KBiSe2 [R3m], at 6 GPa | DFT (r2SCAN) | mean atomic volume: 27 Å³ per atom [experiment: KBiSe2 (R-3m) at ambient pressure: volume = 30.22 Å³/atom (298 K, diffraction)]
Cu3Au-type Ir3Ti | SCAN | mean atomic volume: 14 Å³ per atom [experiment: volume = 14.36 Å³/atom (diffraction)]
CaMg2Bi2 [P-3m1], at 2 GPa | DFT (PBEsol) | mean atomic volume: 28 Å³ per atom [experiment: CaMg2Bi2 (P-3m1) at ambient pressure: volume = 29.57 Å³/atom (173 K, diffraction)]
PdPtSn2 [Pmn21] | MACE-MPA-0 (machine-learned potential) | mean atomic volume: 20 Å³ per atom
CrBa2SbO6 [Fm-3m, no. 225] | PBE0 | mean atomic volume: 13 Å³ per atom
In2AlSr3 [P4/mmm, no. 123] | DFT (PBEsol) | mean atomic volume: 31 Å³ per atom
TaWNb2C4 [Cm, no. 8] | HISS+SOC | mean atomic volume: 11 Å³ per atom
AgIn2BiS2 [I-4m2] | DFT (PBEsol) | mean atomic volume: 28 Å³ per atom
Na4SrAs2 [R-3m] | r²SCAN+SOC | mean atomic volume: 25 Å³ per atom
Pt2RuFe [P4/mmm, no. 123] | MACE-MPA-0 (machine-learned potential) | mean atomic volume: 14 Å³ per atom
ScTlF6 [R-3, no. 148], P = 5 GPa | DFT (LDA) | mean atomic volume: 12 Å³ per atom
Hf3C2P [P-3m1] | DFT (r2SCAN) | mean atomic volume: 14 Å³ per atom
Cu4Si [I4/m] | HISS | mean atomic volume: 12 Å³ per atom
LaNaTe2 [P-3m1, no. 164] | PET-OMat-S (machine-learned potential) | mean atomic volume: 36 Å³ per atom
Al4SbBi3 [P-43m, no. 215] | PET-OMAD-S (machine-learned potential) | mean atomic volume: 31 Å³ per atom
CuAg2Mg [I4/mmm, no. 139], biaxial ε∥ = +2.4%, (110) plane | r²SCAN+SOC | mean atomic volume: 16 Å³ per atom
SrZrCu2 [P4/mmm] | PET-OMat-S (machine-learned potential) | mean atomic volume: 21 Å³ per atom
Sb2SSe2 [C2/m, no. 12] | PET-OMat-S+D3(BJ) (machine-learned potential) | mean atomic volume: 26 Å³ per atom
LuCoH6 [R-3m], +1.5% biaxial strain in the (0001) plane | DFT (PBEsol) | mean atomic volume: 7 Å³ per atom
WZr [Fd-3m, no. 227] | PET-OMAD-S (machine-learned potential) | mean atomic volume: 18 Å³ per atom
CuAl7 [Fmmm] | r²SCAN+SOC | mean atomic volume: 15 Å³ per atom
NiCuMoTi3 [I4/mmm, no. 139] | DFT (r2SCAN) | mean atomic volume: 14 Å³ per atom
NiCu3Ag2 [P-3m1], +2% uniaxial strain along [0001] | optB88-vdW | mean atomic volume: 14 Å³ per atom
Mg2B [P-3m1] | DFT (LDA) | mean atomic volume: 16 Å³ per atom